{"compound": "Sn3WO6", "space_group": "C2/c", "method": "r2SCAN+rVV10", "K_0 [GPa]": 34}
{"compound": "HfN4Ti3", "space_group": "Cmmm", "method": "r²SCAN", "K_0 [GPa]": 285}
{"compound": "BaLu7O32W8", "space_group": "P1", "method": "r2SCAN+U", "K_0 [GPa]": 153}
{"compound": "OSn2Zr6", "space_group": "P4/mnc", "method": "r²SCAN", "K_0 [GPa]": 123}
{"compound": "Gd2SnI2", "space_group": "P-3m1", "method": "r2SCAN+rVV10", "K_0 [GPa]": 24}
{"compound": "TaW3", "space_group": "Fm-3m", "method": "r²SCAN", "K_0 [GPa]": 292}
{"compound": "RuTa2W", "space_group": "Fm-3m", "method": "r²SCAN", "K_0 [GPa]": 268}
{"compound": "SrPd3O6", "space_group": "Cmmm", "method": "r²SCAN", "K_0 [GPa]": 178}
{"compound": "RuSb", "space_group": "Pnma", "method": "r2SCAN+rVV10", "K_0 [GPa]": 165}
{"compound": "Y10Pb3Sn3", "space_group": "P-62m", "method": "r²SCAN", "K_0 [GPa]": 64}
{"compound": "Ti3AlC", "space_group": "Pm-3m", "method": "r²SCAN", "K_0 [GPa]": 162, "experiment": "bulk modulus 140.4 GPa (powder)"}
{"compound": "calcium monoaluminate", "space_group": "P21/c", "method": "r²SCAN", "K_0 [GPa]": 90}
{"compound": "CoFe4Ga", "space_group": "P4/mmm", "method": "r²SCAN", "K_0 [GPa]": 169}
{"compound": "Ge2HfZr2", "space_group": "P4/mbm", "method": "r2SCAN+rVV10", "K_0 [GPa]": 137}
{"compound": "Al2Bi5O12", "space_group": "C2/m", "method": "r²SCAN", "K_0 [GPa]": 131}
{"compound": "hafnium(I) chloride", "space_group": "R-3m", "method": "r²SCAN", "K_0 [GPa]": 32}
{"compound": "LiNO2·H2O", "space_group": "P21/c", "method": "r2SCAN+D4", "K_0 [GPa]": 24}
{"compound": "Y2Cu2In", "space_group": "P4/mbm", "method": "r²SCAN", "K_0 [GPa]": 77}
{"compound": "Bi2INdO4", "space_group": "P4/mmm", "method": "r²SCAN", "K_0 [GPa]": 69}
{"compound": "Fe3Ni3B2", "space_group": "P21", "method": "r²SCAN", "K_0 [GPa]": 210}
{"compound": "CdCu2S2SnTe2", "space_group": "Fmm2", "method": "r2SCAN+rVV10", "K_0 [GPa]": 61}
{"compound": "CuLi2Zn2", "space_group": "R-3m", "method": "r²SCAN", "K_0 [GPa]": 62}
{"compound": "N2ScTa", "space_group": "R-3m", "method": "r²SCAN", "K_0 [GPa]": 280}
{"compound": "Pd5SiTi", "space_group": "P4/mmm", "method": "GGA-PBEsol", "K_0 [GPa]": 199}